Within r²SCAN+rVV10, CsSrBi(001) surface (space group Pnma) is found to have a surface energy of 0.45 J/m2.
The (001) surface of LaTh3Cr8Si8 (space group P4/mmm) was studied in r²SCAN, where its work function equals 2.53 eV.
Within r²SCAN+rVV10, Mg3O2S (space group P3) is found to have an energy of formation of -2.47 eV/atom.
The (101) surface of NiPd2Zn (space group P4/mmm) was studied in r²SCAN, where its surface energy equals 1.76 J/m2.
Within r²SCAN, CaZnHf2N4 (space group C2/m) is found to have an energy of formation of -1.45 eV/atom.
Within r²SCAN, Gd3O4 (space group P2_1/c) is found to have a density of 7.41 g/cm³, an energy above competing phases of 36 meV/atom and a cohesive energy of 6.86 eV/atom.
Within r²SCAN+rVV10, AgNbSiS4 (space group P21/c) is found to have a volume of 22.8 Å³/atom.
Within r²SCAN+U+rVV10, delafossite CuFeO2 (space group R-3m) is found to have a volume of 11.3 Å³/atom. In experiments on it, the volume is 11.41 Å³/atom (diffraction).
Within r²SCAN+rVV10, thorium monotelluride (space group Fm-3m) is found to have a density of 9.58 g/cm³, an energy above competing phases of 99 meV/atom, a cohesive energy of 5.61 eV/atom and a states at Fermi level of 0.79 per eV per atom. Experimentally, ThTe (CsCl type, Pm-3m) has a density of 10.63 g/cm³ (X-ray density).
strontium magnesium tungstate (space group I4/m) was studied in r²SCAN, where its density equals 6.44 g/cm³, its energy above competing phases equals -55 meV/atom and its cohesive energy equals 6.05 eV/atom.
MnFe2Ir (space group P4/mmm) was studied in r²SCAN, where its density equals 11.60 g/cm³, its cohesive energy equals 5.11 eV/atom and its states at Fermi level equals 0.469 per eV per atom.
Within r²SCAN+rVV10, BiInNbTe5 (space group P2_1/m) is found to have an energy of formation of -0.38 eV/atom.